DFT-PBE predicts that rock-salt BaS [Fm$\bar{3}$m, #225] has a lattice parameter along the a axis of 6.447 angstrom, a D$_{calc}$ of 4.199 g/cm^3 and an average nearest-neighbor distance ⟨d$_{NN}$⟩ of 3.223 angstrom. Experiment gives it a = 6.37 Å (face-centered cubic) and a density of 4.3 g/cm³ (cubic, 293 K).

DFT-r2SCAN predicts that Ga$_2$B$_3$P$_5$ [Imm2, #44] (-2.4% axial strain in the [001] direction) has a theoretical minimum vertical band gap of 0.832 eV.

SCAN gives Pb$_3$PSb [P3m1, #156] (at p = 2 GPa) an electronic density of states near the Fermi level (within about 0.2 eV) of 0.259 states/eV per atom.

PET-MAD-S 1.6 (machine-learned potential) predicts that BN [F$\bar{4}$3m, #216] (remark: doubtful: it includes the strain energy of another functional's geometry) has a total energy with respect to the P63/mmc structure of 40.58 meV/atom.

DFT-PBE predicts that Ti$_2$SrBaO$_6$ [P4/mmm, #123] (+1.5% axial strain in the [001] direction) has a lattice parameter along the a axis of 3.974 angstrom, a c lattice constant of 8.092 angstrom, a D$_{calc}$ of 5.415 g/cm^3, an average nearest-neighbor distance ⟨d$_{NN}$⟩ of 2.154 angstrom, a shortest bond length from Sr to its first coordination sphere of 2.786 angstrom and a largest Sr–ligand distance in the first coordination shell of 2.810 angstrom.

DFT-PBEsol gives PdCoMn$_2$ [P4/mmm, #123] (-1% axial strain in the [001] direction) a total magnetic moment per atom of 2.24 μ_B/atom.

DFT-PBEsol gives Zn$_5$Cd$_3$S$_8$ [P3m1, #156] (+3% axial strain in the [1$\bar{1}$00] direction) an E(ε) − E(0) of 3.918 meV/atom and a uniaxial stress σ (positive in tension) of 2.123 GPa.

DFT-r2SCAN predicts that wurtzite InN (remark: doubtful: so small a gap may close between the k-points) has a theoretical band gap of 0.07 eV. In the lab, InN (P63mc) shows a band gap of 0.7 eV (photoluminescence).

DFT-r2SCAN gives HgZn3S2Se2 [Cm] (-0.75% uniaxial strain along [100]) a largest Hg–ligand distance in the first coordination shell of 2.633 angstrom and an average transverse strain of 0.223 %.

DFT (LDA) gives BiIn [Pmmn, #59] (-3% (001) biaxial strain) (remark: doubtful: it includes the strain energy of another functional's geometry) an E(ε) − E(0) of 7.023 meV/atom.

PET-MAD-S 1.6 (machine-learned potential) gives MgGeN2 [P3m1] a C44 of 66.21 GPa, a Hill-averaged Poisson ratio of 0.246, an aggregate compressional wave velocity V$_P$ of 7.566 km s⁻¹, a polycrystalline transverse sound velocity of 4.393 km s⁻¹ and a Debye temperature from elastic wave velocities of 634.6 K.

DFT-PBEsol predicts that TiHfGe$_2$ [Cmmm, #65] has an electronic density of states near the Fermi level (within about 0.2 eV) of 0.511 states/eV per atom and an avg. Fermi velocity v$_F$ of 3.648 10⁵ m/s.